Simulation summary

According to QSGW with the vertex, lithium metastannate [No. 15] has a band gap by QSGW with the vertex of 6.08 eV and a least direct gap by QSGW with the vertex of 6.12 eV.
At the QSGW with the vertex level, γ-indium(II) selenide [No. 160] shows a band gap by QSGW with the vertex of 1.49 eV and a least direct gap by QSGW with the vertex of 1.49 eV. When InSe (R3m) is measured, the band gap is 1.25 eV (γ, single crystal, 298 K, PL peak energy, exfoliated multilayer flake about 20 nm thick, photoluminescence) and the smallest direct gap is 1.35 eV (rhombohedral).
At the QSGW with the vertex level, monoclinic copper germanium sulphide [No. 9] shows a band gap by QSGW with the vertex of 1.29 eV and a least direct gap by QSGW with the vertex of 1.29 eV. Experiment gives Cu2GeS3 (Cc) a band gap of 1.65 eV (powder, 295 K, quantum-efficiency edge) and a band gap of 1.59 eV (exciton photoluminescence).
At the QSGW with the vertex level, mercury oxide [No. 152] shows a band gap by QSGW with the vertex of 3.65 eV and a least direct gap by QSGW with the vertex of 3.76 eV. In experiments on HgO (Pnma), the band gap is 1.9 eV (powder).
According to QSGW with the vertex, MgGa2TeSe3 [P1] has a band gap by QSGW with the vertex of 3.15 eV and a least direct gap by QSGW with the vertex of 3.15 eV.
According to QSGW with the vertex, ZrBa<sub>2</sub>Se<sub>2</sub>S<sub>2</sub> [No. 139] has a band gap by QSGW with the vertex of 1.63 eV and a least direct gap by QSGW with the vertex of 1.71 eV.
According to QSGW with the vertex, indium monoiodide [No. 63] has a band gap by QSGW with the vertex of 1.85 eV and a least direct gap by QSGW with the vertex of 1.96 eV.
At the QSGW with the vertex level, W<sub>3</sub>TeS<sub>5</sub> [No. 12] shows a band gap by QSGW with the vertex of 1.35 eV and a least direct gap by QSGW with the vertex of 1.61 eV.
According to QSGW with the vertex, chalcopyrite Ga<sub>0.5</sub>Al<sub>0.5</sub>As has a band gap by QSGW with the vertex of 2.40 eV and a least direct gap by QSGW with the vertex of 2.40 eV.
At the QSGW with the vertex level, thallium arsenic selenide [No. 160] shows a band gap by QSGW with the vertex of 1.46 eV and a least direct gap by QSGW with the vertex of 1.46 eV. When it is measured, the band gap is 1.3 eV.
According to QSGW with the vertex, AlCuP<sub>2</sub>Se<sub>6</sub> [No. 146] has a band gap by QSGW with the vertex of 2.50 eV and a least direct gap by QSGW with the vertex of 2.55 eV.
At the QSGW with the vertex level, SiPN<sub>3</sub> [No. 9] shows a band gap by QSGW with the vertex of 7.06 eV and a least direct gap by QSGW with the vertex of 7.14 eV.
At the QSGW with the vertex level, BeCd<sub>2</sub>Se<sub>3</sub> [No. 36] shows a band gap by QSGW with the vertex of 2.97 eV and a least direct gap by QSGW with the vertex of 2.97 eV.
According to QSGW with the vertex, SnSr<sub>3</sub>Te<sub>4</sub> [No. 160] has a band gap by QSGW with the vertex of 1.58 eV and a least direct gap by QSGW with the vertex of 1.58 eV.
At the QSGW with the vertex level, ZnYAsO [No. 166] shows a band gap by QSGW with the vertex of 1.83 eV and a least direct gap by QSGW with the vertex of 1.91 eV. As measured, ZnYAsO (P4/nmm) has a band gap of 1.9 eV (optical).
At the QSGW with the vertex level, ordered ZrTe<sub>0.5</sub>S<sub>1.5</sub> [No. 164] shows a band gap by QSGW with the vertex of 0.83 eV and a least direct gap by QSGW with the vertex of 0.91 eV.